Simulation summary

crystal	symmetry	system	expt.	method	result
TaP	I41md	-	-	PET-OMAD-S (machine-learned potential)	polycrystalline shear modulus in the Voigt-Reuss-Hill approximation 108.6 GPa; Young's modulus (Voigt–Reuss–Hill average) 276.3 GPa; second-order elastic constant C11 337.8 GPa; second-order elastic constant C12 168.8 GPa; second-order elastic constant C13 138.0 GPa; second-order elastic constant C33 271.6 GPa
AlB2-type MgB2	-	-	-	DFT (PBE)	ρλ perpendicular to the c-axis 8.500 10⁻¹⁶ Ω m²; c-axis resistivity scaling figure of merit (ρ_0λ) 10.74 10⁻¹⁶ Ω m²
rhombohedral BaTiO3	-	at 2.5 gigapascals	BaTiO3 (R3m) at ambient pressure: volume 12.84 Å³/atom (diffraction)	PW91	V/N 13.1 A^3/atom
LiBC	P6_3/mmc	-	-	DFT (PBEsol)	directionally averaged lattice thermal conductivity κ_L at 300 K 89.30 W/(m K); lattice thermal conductivity κ_⊥ (normal to c) at 300 K 122.2 W/(m K); isotopically pure lattice thermal conductivity κ_pure at 300 K, averaged over x, y and z 100.3 W/(m K)